[r2SCAN+D3(BJ)] Ta5S8 in C2/m, at 6 GPa: mean atomic volume = 16.8 Å³ per atom
[DFT (LDA)] anti-CdCl2-type Cs2O in R-3m, rhombohedral, biaxially strained by -1.5% in the (0001) plane: mean atomic volume = 30.1 Å³ per atom [experimental value: unstrained Cs2O (R-3m): volume = 33.10 Å³/atom (diffraction)]
[SevenNet-0 (machine-learned potential)] orthorhombic Rh2CoAl3 in Cmmm, orthorhombic: mean atomic volume = 13.0 Å³ per atom
[MACE-MPA-0 (machine-learned potential)] orthorhombic BaRu2Ga5 in Immm, orthorhombic, biaxially strained by +0.5% in the (001) plane: mean atomic volume = 20.9 Å³ per atom
[N12] rhombohedral HgZn3S3Te in R3m, rhombohedral, biaxially strained by +0.8% in the (0001) plane: mean atomic volume = 22.9 Å³ per atom
[DFT-PBEsol] tetragonal Cr8Ir in I4/mmm, tetragonal, +3% [001] uniaxial strain: mean atomic volume = 11.7 Å³ per atom
[hybrid DFT (HSE06)] HfNb2Si3Ge3 in C2: mean atomic volume = 15.7 Å³ per atom
[AM05] Ag2ZnSiO4 in I-4: mean atomic volume = 12.8 Å³ per atom [experimental value: Ag2ZnSiO4 (Pc): volume = 12.98 Å³/atom (diffraction)]